Cs2Al2As2O7 (Imm2) | DFT (LDA) (remark: doubtful: it includes the strain energy of another functional's geometry) | formation energy: -2.28 eV/atom
tetragonal LaFeSi (P4/nmm), neutral Laᵢ, 24-atom host supercell, chemical potentials taken from the elemental phases | DFT-r2SCAN | formation energy: 2.47 eV
BaSrZr2O6 (P4/mmm) | SevenNet-0+D3(BJ) (machine-learned potential) | energy of mixing from BaZrO3 and SrZrO3 in the Pm-3m structure: 0.263 meV/atom
Li2CdPb (Fm-3m), Hg substituting for Cd, 1 in 8 | DFT-r2SCAN | lattice constant a: 6.789 Å | mean distance from the doped site to its 8 nearest neighbours: 2.897 Å | change in volume per atom: -0.257 %
Hg2PBr (R3m), sheet, 3 layers | DFT (LDA) | theoretical band gap: 0.00 eV
rhombohedral Al₂CS (11-20) (R3m), thickness t = 8.5 Å | DFT (LDA) | density of states within about 0.2 eV of the Fermi level: 0.240 states/eV per atom
Cr3Si (Pm-3n), Ga substituting for Si, 1 in 8 | MACE-MPA-0 (machine-learned potential) | substitution energy: 1.15 eV
Ni2AuAlSb2 (R3m) | MACE-MPA-0 (machine-learned potential) | bulk modulus: 98 GPa
wurtzite cadmium(II) telluride, In_{Cd}, 1 of 18 replaced | DFT-PBE (remark: doubtful) | substitution energy: 0.74 eV
tetragonal Si₄C₂SnGe (I-4) | DFT-PBEsol | volume: 15.8 Å³/atom
tetragonal AgCuSn (I4/mmm) | DFT-r2SCAN | density of states within about 0.4 eV of the Fermi level: 0.318 states/eV per atom
trigonal AuCuSn₂ (P-3m1) | DFT-PBE | density of states within about 0.2 eV of the Fermi level: 0.326 states/eV per atom | mean Fermi velocity: 11.45 10⁵ m/s | shear modulus (Hill average): 23.48 GPa | Young's modulus (Hill average): 63.63 GPa | elastic constant C11: 91.80 GPa | elastic constant C12: 66.16 GPa
tetragonal K₅Ba₂Sb₃ (1 0 0) (I4/mmm), thickness t = 11.6 Å | DFT-PBEsol | electron affinity: 2.24 eV
tetragonal perovskite strontium hafnium oxide | WC | theoretical smallest direct gap: 4.253 eV; vs experiment: SrHfO3 (Pnma): band gap = 6.1 eV (film, spectroscopic ellipsometry)
orthorhombic In₅P₃Sb₂ (Imm2) | PET-OMAD-S (machine-learned potential) | formation energy: -0.12 eV/atom
Ta2O5 (Pmmn), (010) surface, 6.5 Å film | DFT-PBEsol | ionization energy: 5.64 eV